Calculated properties

When BYNO (Fm3̄m) (+0.5% (111) biaxial strain) is calculated with r2SCAN meta-GGA, the volume is 15.2 Å³/atom. In the lab, unstrained Ba2YNbO6 (Fm-3m) shows a volume of 14.99 Å³/atom (diffraction).